HSE06 predicts that Lu5Al3O12 (Ia-3d, No. 230) has a calculated energy band gap of 5.71 eV.
r2SCAN+U gives Ni5Te2O12 (R-3, No. 148) a density of 6.29 g/cm^3 and an E_hull (compound itself excluded from the hull) of 55 meV/atom.
r2SCAN+rVV10 predicts that B2O3 (Cmcm, No. 63) has a magnetic moment of 0.00 μ_B/atom.
r2SCAN predicts that Co2Pt8As (P4/mmm, No. 123) has a density of 17.32 g/cm^3, an E_hull (compound itself excluded from the hull) of 57 meV/atom, an E_coh per atom of 5.37 eV/atom and a density of states at the Fermi level of 0.68 per eV per atom.
derived from a Pourbaix diagram (r2SCAN, with tabulated energies of ions and oxides) predicts that BiMnTaO6 (P312, No. 149) (pH: 0) has a max. ΔG_pbx per Mn atom (pH 0, 1.23 to 1.8 V) of 0.97 eV.
r2SCAN gives ThMnB4 (Cmmm) a formation enthalpy of -0.55 eV/atom.
r2SCAN linear response predicts that Sr2NbHO3 (Immm) has an energy width of the spin-wave dispersion from a linear-response (LR) calculation of 300 meV, a paramagnetic Curie temperature θp from linear-response theory of -647 K and a linear-response magnon speed of 149.1 km s⁻¹.
PBE predicts that Nb5C4S (R-3m, No. 166) has a magnetic moment of 0.00 μ_B/atom.
r2SCAN+U predicts that Rb4Mn3F12 (Cmmm, No. 65) has a density of 4.07 g/cm^3 and an E_hull (compound itself excluded from the hull) of -12 meV/atom.
PBE gives ErIr3B (Pm-3m) a volume of 14.9 A^3/atom.
r2SCAN predicts that Co2RhPt2 (P41212, No. 92) has a magnetic moment of 1.23 μ_B/atom.
HSE06 predicts that Cs2CuAuBr6 (I4/mmm, No. 139) has a calculated smallest direct gap of 0.93 eV.